Simulation summary

We ran DFT-HSE06 on Br1 Ca1 Eu1 P1 (No. 10) and found that its maximum local spin moment is 6.704 Bohr magnetons.
When the (100) surface of Cl3 Cr1 Rb1 (No. 15) (t_film = 12.0 Å) is calculated with r2SCAN+rVV10 (remark: not the ground state), the maximum local spin moment is 3.575 Bohr magnetons.
When the (100) surface of Gd1 Rb1 Te4 (No. 125) (t_film = 6.8 Å) is calculated with DFT-r2SCAN, the maximum local spin moment is 6.808 Bohr magnetons.
When Cu2 H3 K1 O10 Se2 (No. 12) is calculated with DFT-PBEsol, the maximum local spin moment is 0.643 Bohr magnetons.
We ran DFT-r2SCAN on Co2NiPd11Sb2 (I4/mmm) and found that its maximum local spin moment is 2.351 Bohr magnetons.
Experimentally, Cl5 Co1 Cs3 (I4/mcm) has an ordered moment of 3.2 μB (tetragonal, for Co, neutron diffraction). We ran WC on Cl5 Co1 Cs3 (No. 140) and found that its maximum local spin moment is 2.450 Bohr magnetons.
We ran TPSSh on a Pb-on-Zn substitution in chalcopyrite-type ZnSnSb2 (1-in-10 replacement) and found that its maximum local spin moment is 0.000 Bohr magnetons.
We ran DFT-PBEsol on a (001)-oriented film of Ba2 Cu1 O8 P2 (roughly 13 angstroms thick) (remark: not the ground state) and found that its maximum local spin moment is 0.616 Bohr magnetons.
We ran PBE0 on Ni substituting for Rh in La7Rh3 (P63mc) (1 in 12) and found that its maximum local spin moment is 0.144 Bohr magnetons.
Experimentally, CuCr2O4 (Fddd) has an ordered moment of 2.61 μB (for Cr, 2 K, neutron powder diffraction). When cubic CuCr2O4 is calculated with DFT-HSE06 (remark: doubtful), the maximum local spin moment is 2.867 Bohr magnetons.
We ran r2SCAN+rVV10 on a 2D slab of Mn1 O8 Pt3 (No. 166) (2L) (remark: not the ground state) and found that its maximum local spin moment is 2.774 Bohr magnetons.
When Ag2 Al1 Mn1 S4 (No. 82) is calculated with HSE03, the maximum local spin moment is 4.221 Bohr magnetons.